Calculated properties

DFT-PBEsol predicts that HP-Bi2O3 in P31c (+1.6% biaxial strain in the (10-10) plane, other dimensions held) has a lowest zone-center optical phonon frequency (negative if imaginary) of 38.43 cm⁻¹, a mean electronic dielectric constant ε_∞ of 7.437 and a mean long-wavelength refractive index of 2.727. In experiments on unstrained Bi2O3 (P21/c), the refractive index is 2.48 (at 580 nm). DFT-r2SCAN gives Al3GaN2As2 in Amm2 an a of 3.581 Å, a b-axis lattice constant of 7.065 Å, a lattice parameter c of 10.01 Å, a density of 4.309 g/cm3, an average nearest-neighbor distance of 2.086 Å and an average distance between N and its 4 nearest neighbours of 2.016 Å. DFT-PBEsol gives LaScIr in No. 129 an intraband plasma frequency ω_p (isotropic average) of 4.338 eV, a Drude plasma frequency for light polarized in the basal plane of 3.838 eV, a c-axis unscreened plasma energy of 5.197 eV, a mean ρ_0 × λ over crystal directions of 10.43 10⁻¹⁶ Ω m², a basal-plane resistivity scaling figure of merit (ρ_0λ) of 12.33 10⁻¹⁶ Ω m² and a ρλ along the c-axis of 7.975 10⁻¹⁶ Ω m². DFT-PBEsol predicts that Cs₂HgFBr₃ in No. 71 has a polycrystalline transverse sound velocity of 1.049 km/s and a Debye temperature from elastic constants of 108.9 K. DFT-r2SCAN predicts that rock-salt HfC in Fm-3m has an electronic density of states near the Fermi level (within about 0.2 eV) of 0.120 states/eV per atom, an intraband plasma frequency ω_p (isotropic average) of 3.670 eV and a mean ρ_0 × λ over crystal directions of 27.97 10⁻¹⁶ Ω m². DD-RSH-CAM gives Zn₂SiO₄-III a calculated band gap E_g of 7.1 eV. As measured, Zn2SiO4 (willemite, R-3) has a band gap of 5.4 eV. r2SCAN+D3(BJ) gives NbWS₄ in No. 38 (remark: without LO-TO splitting) a maximum zone-center phonon frequency (no LO-TO splitting) of 424 cm⁻¹. DFT-PBEsol predicts that Ni₂AuZn in No. 65 (remark: doubtful) has an average v_F of 3.261 10⁵ m/s. DFT (LDA) predicts that RbPbTlBr₆ in No. 149 (remark: doubtful: it includes the strain energy of another functional's geometry) has an E_form of -1.2 eV per atom. DFT-r2SCAN predicts that ordered Hg₀.₂₅Zn₀.₅Cd₀.₂₅S₀.₂₅Se₀.₇₅ in No. 8 (+1.5% biaxial strain in the (001) plane, other dimensions held) (remark: without LO-TO splitting) has a maximum zone-center phonon frequency (no LO-TO splitting) of 258 cm⁻¹. DFT (LDA) gives W2V2SSe7 in P3m1 an electronic density of states near the Fermi level (within about 0.4 eV) of 0.331 states/eV per atom, a spin polarization near the Fermi level of -14.04 % and a highest spin moment of any atom of 0.803 μB. MS-B86bl gives Nb2O5 in C2/m (remark: doubtful: it relaxed to a cell whose proportions differ from the given one's by over 8%) an atomic volume of 18 Å^3/atom. In experiments on it, the volume is 14.64 Å³/atom (diffraction). DFT-PBEsol predicts that ordered Sr₀.₅Ca₀.₅Al in No. 38 has a K_0 of 31 GPa. DFT-r2SCAN predicts that SrCuGe in No. 187 has a basal-plane resistivity due to electron-phonon scattering at 300 K of 15.33 μΩ·cm, a 300 K lattice-scattering resistivity along c of 115.8 μΩ·cm, an electron-phonon coupling parameter of 0.406 and a conduction-electron mean free path at 300 K of 6.943 nm. GW (G₀W₀@HSE06) predicts that Al5NPAs3 in Cm has a calculated band gap E_g of 1.7 eV. PET-OMat-S (machine-learned potential) predicts that ordered GeS₀.₃₇₅Se₀.₁₂₅Te₀.₅ in No. 166 has an E_form of -0.1 eV per atom.